FeCo2Ni (space group P4/mmm), fixed FePt2Ni cell by PBE -> calculated electronic band gap 0.0 eV
Al2Cd (space group I4/mmm) by PBE+D3(BJ) (remark: doubtful) -> density of states within about 0.2 eV of the Fermi energy 0.367 states/eV per atom
Li2HgI4 (space group I-4) by MS2 -> electron effective mass m* 0.51 m0
LiZr2S4 (space group C2/m), (100)-plane biaxial strain: -1.2% by PBEsol -> V/N 19 Å^3/atom
zinc-blende CuBr, +2% biaxial strain parallel to (111), zero out-of-plane strain by PBEsol (remark: without LO-TO splitting) -> top zone-centre optical mode 130 1/cm [measured: unstrained CuBr (F-43m): highest zone-centre phonon 135 cm⁻¹ (77 K, inelastic neutron scattering)]
Zn4S3Se (space group P3m1) by PBE -> V/N 21 Å^3/atom
CdHg4STe4 (space group Imm2) by PBEsol -> E_f -0.2 eV atom⁻¹
Sn3Ge2SiN8 (space group Pm), +1.5% [100] uniaxial strain, lateral dimensions fixed by RPBE -> electron effective mass m* 0.19 m0
Cr3Ir (space group Pm-3n), ε_[110] = +1.6%, uniaxial by r2SCAN -> density of states within about 0.2 eV of the Fermi energy 1.444 states/eV per atom, energy relative to the unstrained structure 2.545 meV per atom, uniaxial tensile stress (negative in compression) 4.098 GPa
NaCl-type LaP by PW91 -> V/N 28 Å^3/atom [measured: volume 27.18 Å³/atom (diffraction)]
2H-SnS2, (0001)-plane biaxial strain: -1% by vdW-DF-cx -> energy relative to the unstrained structure 1.957 meV per atom, average in-plane stress (tensile positive) -1.397 GPa
MgCdZnS3 (space group P3m1), (0001)-plane biaxial strain: +2.4% by PBE -> electron effective mass m* 0.18 m0
Ba2N (space group R-3m) by r2SCAN+D3(BJ) -> density of states within about 0.2 eV of the Fermi energy 0.530 states/eV per atom, avg. Fermi velocity vF 3.090 10⁵ m/s
CdZnCl4 (space group C2/m) by PBE+D3(BJ) -> cell parameter a 11.82 angstrom, unit-cell edge length b 3.684 angstrom, length of lattice vector c 6.445 angstrom, calculated density 3.851 g/cc, average nearest-neighbor distance ⟨dNN⟩ 2.507 angstrom, lattice parameter β (conventional cell) 100.9 deg
BaSrZrSnO6 (space group P4/nmm) by r2SCAN (remark: doubtful) -> electron effective mass m* 0.50 m0
B4NP2As (space group Amm2) by PBEsol -> V/N 11 Å^3/atom
ZnFeC2O6 (space group R-3) by PET-OMat-S (machine-learned potential) -> stiffness matrix element C44 36.41 GPa
Sn4SSe3 (space group Pm) by r2SCAN+rVV10 -> calculated density 5.782 g/cc, average nearest-neighbor distance ⟨dNN⟩ 2.713 angstrom, cell parameter a 4.551 angstrom, unit-cell edge length b 4.086 angstrom, length of lattice vector c 11.49 angstrom, lattice parameter β (conventional cell) 90.13 deg
RuCo3NiSi10 (space group Cm), ε_[010] = +2%, uniaxial by r2SCAN -> V/N 13 Å^3/atom
Y2ScInN4 (space group R3m) by PBEsol -> bulk modulus B0 181 GPa
YScGa2N4 (space group Cm) by r2SCAN -> electron effective mass m* 0.22 m0
Tl2Ga2SeTe3 (space group Pma2) by HSE06 (remark: doubtful: it includes the strain energy of another functional's geometry) -> energy relative to the Fmm2 ordering 1.249 meV per atom
TaW3S2Se6 (space group Pm), ε_[001] = -1.5%, uniaxial by r2SCAN -> density of states within about 0.4 eV of the Fermi energy 0.236 states/eV per atom
InAlO3 (space group R3m) by MACE-MPA-0+D3(BJ) (machine-learned potential) -> V/N 12 Å^3/atom
Mn3Ni (space group Pm-3m) by PBEsol (remark: doubtful) -> E_f 0.0 eV atom⁻¹
MnNbP2 (space group P-3m1) by PBE -> density of states within about 0.2 eV of the Fermi energy 0.574 states/eV per atom, avg. Fermi velocity vF 3.012 10⁵ m/s, spin polarization near the Fermi level -12.73 %, maximum atom-resolved spin moment 1.978 Bohr magnetons
Li8HfO6 (space group R-3), (0001)-plane biaxial strain: +0.8% by PBEsol -> calculated electronic band gap 5.5 eV
D03 Fe3Ge by LDA -> density of states within about 0.2 eV of the Fermi energy 0.734 states/eV per atom, avg. Fermi velocity vF 3.000 10⁵ m/s, spin polarization near the Fermi level -24.93 %, maximum atom-resolved spin moment 2.621 Bohr magnetons [measured: Fe3Ge (Pm-3m): ordered moment 2.2 μB (for Fe, magnetization and Mossbauer spectroscopy)]
MgCdCuO3 (space group P3m1) by PW91 -> magnetic moment per atom 0.0 μB/atom
o-HfO2 (space group Pca21), (010)-plane biaxial strain: +2.4% by PBEsol -> calculated electronic band gap 4.3 eV [measured: unstrained HfO2 (phase not stated): band gap 6.0 eV]
WTiSi2 (space group R-3m) by r2SCAN -> density of states within about 0.2 eV of the Fermi energy 0.463 states/eV per atom, avg. Fermi velocity vF 4.585 10⁵ m/s
CoNi3Si4 (space group Pm), fixed CoNi3Ge4 cell by PBE -> density of states within about 0.2 eV of the Fermi energy 0.356 states/eV per atom